Computed values

When Cr2NiPtN (space group P4/mmm) is calculated with r2SCAN meta-GGA (remark: doubtful: the cell and its end members may not have kept one structure), the alloy formation enthalpy from the Pm-3m parent compounds Ni₃PtN and Cr₃PtN is -168.2 meV/atom.
When Al₃BN₂P₂ (space group P-4m2, No. 115) is calculated with optB88-vdW, the calculated lowest direct bandgap is 0.676 eV.
When Ga₃Ge₃S₂Sb₃Se (space group P31m, No. 157) ([11-20] axis strained uniaxially by -1%) is calculated with HISS, the calculated lowest direct bandgap is 1.002 eV.
We ran SG4 on PdTa (space group P4/mmm, No. 123) and found that its mean density of states in a window of roughly ±0.4 eV centred on EF is 0.691 states/eV per atom.
When δ-tungsten mononitride is calculated with r2SCAN meta-GGA, the lattice constant a is 2.857 angstrom, the lattice parameter c is 2.899 angstrom, the density is 16.03 g/cm^3, the mean nearest-neighbour distance is 2.196 angstrom and the average distance from W to its 6 nearest neighbors is 2.196 angstrom. Experiment gives WN (P-6m2) a = 2.893, c = 2.826 Å (delta, hexagonal) and a density of 15940 kg/m³ (hexagonal).
When F₂Mn₂OSr₂Te₂ (space group I4/mmm, No. 139) ([110] axis strained uniaxially by -1.5%) is calculated with EV93, the maximum spin magnetic moment on a single atom is 4.220 μ_B.
We ran PBEsol+D3(BJ) on Al₃As₂InP₂ (space group R3m, No. 160) (-1% (0001) biaxial strain) and found that its E_strained − E_unstrained is 2.357 meV/atom and its mean in-plane normal stress in the tension-positive convention is -1.691 GPa.
We ran r2SCAN+D3(BJ)-ATM+SOC on ruthenium tetroxide (space group C2/c, No. 15) (pressure: 3 GPa) and found that its volume is 13.1 Å^3/atom.
We ran DFT (PBEsol) on K2ThSnS4 (space group P2/m) and found that its average electron effective mass is 0.87 m_e.
When AcCuF₆ (space group C2/m, No. 12) (pressure: 2.5 GPa) is calculated with SCAN+rVV10, the maximum spin magnetic moment on a single atom is 1.208 μ_B.
When zirconium diselenide (space group P2₁/m, No. 11) is calculated with HISS, the calculated band-gap energy is 1.64 eV. Measurements on ZrSe2 (1T, P-3m1) find a band gap of 1.2 eV.
We ran DFT-LDA on Al₆As₂P₃Sb (space group P3m1, No. 156) and found that its volume is 22.1 Å^3/atom.